Calculations on GePb2Te3 [P-3m1, #164] (pressurized to 6 GPa) with DFT (LDA) (remark: without LO-TO splitting) yield a highest optical phonon frequency at Γ of 164 1/cm.

Calculations on GaZr2N [R-3m, #166] with DFT-r2SCAN (remark: without LO-TO splitting) yield a highest optical phonon frequency at Γ of 503 1/cm.

With DFT-r2SCAN, we obtain for YAgSeS [P3m1] (-0.5% biaxial strain in the (0001) plane) a relative change in the (0001) interplanar spacing of 0.481 %.

Calculations on Ga4TeS3Se2 [Cm, #8] with PET-OMat-S (machine-learned potential) yield a volume of 28.2 Å³/atom.

Calculations on HfTiSi [Ima2] with DFT-PBEsol yield a bulk modulus of 147 GPa.

Calculations on ZrMnCu2Se4 [Fmm2, #42] with DFT-PBEsol yield a ΔEf of -0.50 eV atom⁻¹.

Calculations on ZnAlCu2Mg8 [P422, #89] (under uniaxial strain of -0.5% in the [001] direction) with SevenNet-l3i5 (machine-learned potential) yield a volume of 19.4 Å³/atom.

Calculations on Zr3MgN [Pm-3m, #221] with LAK yield a ΔEf of -0.77 eV atom⁻¹.

Calculations on AlYCd [P6_3/mmc, #194] with DFT-PBEsol yield an average DOS within approximately ±0.2 eV of the Fermi level of 0.699 states/eV per atom, an arithmetic mean of the Voigt and Reuss shear moduli of 47.03 GPa, a polycrystalline Young's modulus (Hill) of 115.9 GPa, a C11 of 149.3 GPa, a C12 of 46.33 GPa and a C13 of 47.74 GPa.

With DFT-HSE06, we obtain for Sr3BaCl4F4 [I4mm, #107] a computed band gap Eg of 5.63 eV.

With DFT-PBEsol, we obtain for LiIn4I5 [R-3m, #166] (same cell size and shape as Ag4LiI5) an average DOS within approximately ±0.2 eV of the Fermi level of 0.062 states/eV per atom.

Calculations on beta-silicon nitride [P6_3/m, #176] (pressurized to 6 GPa) with DFT-HSE06 yield a computed smallest direct gap of 6.136 eV. In experiments on Si3N4 (Fd-3m) at ambient pressure, the band gap is 5.05 eV.